Computed values

| Formula | Space group | System | observed | Functional | Remark | Result |
|---|---|---|---|---|---|---|
| Hf₂ZrBa₃O₉ | P4/mmm, no. 123 | - | - | DFT-LDA | - | polycrystalline shear modulus in the Voigt-Reuss-Hill approximation 110.6 GPa; modulus of elasticity (Hill average) 276.2 GPa; elastic constant C11 371.3 GPa; elastic constant C12 88.70 GPa; elastic constant C13 88.77 GPa |
| SnZrSr₂O₆ | Fm-3m, no. 225 | - | - | r2SCAN meta-GGA | - | E_f -3.06 eV per atom |
| cubic PbCsF₃ | - | +2% biaxial strain parallel to (001), zero out-of-plane strain | - | r2SCAN meta-GGA | - | theoretical electronic band gap 3.25 eV |
| layered MnLi₂O₃ | - | uniaxially strained by +1.5% along [100] | unstrained MnLi2O3 (C2/m): ordered moment = 2.345 μB (for Mn, 6 K, neutron powder diffraction) | DFT (PBEsol) | not the ground state | maximum spin magnetic moment on a single atom 2.418 μ_B; E_strained − E_unstrained 1.505 meV/atom; applied uniaxial stress (σ > 0 for tension) 3.934 GPa |
| InMo₃Se₃ | P6₃/m, no. 176 | - | band gap = 0 eV (a metal, no gap) | HSE03 | - | theoretical electronic band gap 0.00 eV |
| GeS | - | two-dimensional structure | - | DFT (PBEsol) | doubtful | IP 6.53 eV |
| wurtzite AlN | P6₃mc, no. 186 | uniaxially strained by +2.4% along [11-20] | unstrained AlN (2H, P63mc): band gap = 6.2 eV (direct) | mBJ | - | theoretical minimum vertical band gap 5.035 eV |
| AlBN₂ | P3m1, no. 156 | ε_biax = -1.2% in the (0001) plane | - | DFT (PBE) | - | theoretical electronic band gap 4.04 eV |
| RbC8 | P6/mmm | - | RbC8 (Fddd): formation enthalpy = -47.8 kJ/mol | PBE+D3 | - | E_f -0.11 eV per atom |
| MoWN₂ | Pmm2, no. 25 | ε_biax = -2% in the (010) plane | - | SevenNet-0 (machine-learned potential) | - | E_strained − E_unstrained 16.24 meV/atom; ⟨σ_∥⟩ (tension positive) -13.29 GPa |
| PtCoFe₂ | P4mm, no. 99 | - | - | RPBE | - | average DOS within approximately ±0.4 eV of the Fermi level 0.778 states/eV per atom; near-E_F spin polarization -49.96 %; maximum spin magnetic moment on a single atom 2.934 μ_B |
| B₃Al₂Sb₅ | I-4m2, no. 119 | ε_biax = +1% in the (001) plane | - | DFT (PBE) | doubtful: the gap is so narrow that the bands may be crossed or inverted | theoretical electronic band gap 0.07 eV |
| Sr2ZrHfO6 | I4/m | -1.5% biaxial strain in the (110) plane | - | DFT (PBE) | - | theoretical electronic band gap 3.98 eV |
| GaInP₂ | P3m1, no. 156 | ε_biax = +4.5% in the (0001) plane | - | PET-OMat-S+D3(BJ) (machine-learned potential) | - | atomic volume 24.5 Å³ per atom |
| Al₄PtTi₃ | Pm, no. 6 | - | - | DFT (PBE) | - | atomic volume 15.9 Å³ per atom |
| 2H-GaP | - | - | GaP (F-43m): highest zone-centre phonon = 364.8 cm⁻¹ (far-infrared ellipsometry) | r2SCAN meta-GGA | without LO-TO splitting | ω_max(Γ) 375 cm⁻¹ |
| AlGa₃In₃Sb₇ | R3m, no. 160 | - | - | CHGNet 0.3.0 (machine-learned potential) | - | atomic volume 32.6 Å³ per atom |
| GeBi₂S₄ | R-3m, no. 166 | in the unit cell of GeBi₂Se₄ | - | DFT-LDA | - | theoretical electronic band gap 0.00 eV |
| Al₂RhIr | P4/mmm, no. 123 | ε_biax = +2% in the (001) plane | - | PET-OMat-S (machine-learned potential) | without LO-TO splitting | ω_max(Γ) 391 cm⁻¹ |
| zinc-blende CdTe | - | - | volume = 34.01 Å³/atom (diffraction) | DFT (PBE) | - | atomic volume 35.9 Å³ per atom |
| NiMn₃N | Pm-3m, no. 221 | uniaxially strained by -0.75% along [001] | - | DFT (PBE) | - | average DOS within approximately ±0.2 eV of the Fermi level 1.005 states/eV per atom; near-E_F spin polarization 2.24 %; maximum spin magnetic moment on a single atom 2.202 μ_B |
| Al₂In₂PAs₃ | Cm, no. 8 | uniaxially strained by -2.4% along [010] | - | DFT (PBEsol) | - | maximum first-shell P–neighbour separation r_max 2.557 Å; mean lateral strain ε_lat 0.650 % |
| MoSiC₂ | P3m1, no. 156 | - | - | DFT (PBE) | - | atomic volume 11.7 Å³ per atom |
| PdPtCo₂ | Cmmm, no. 65 | - | - | DFT (PBE) | - | magnetization M 1.13 μB/atom |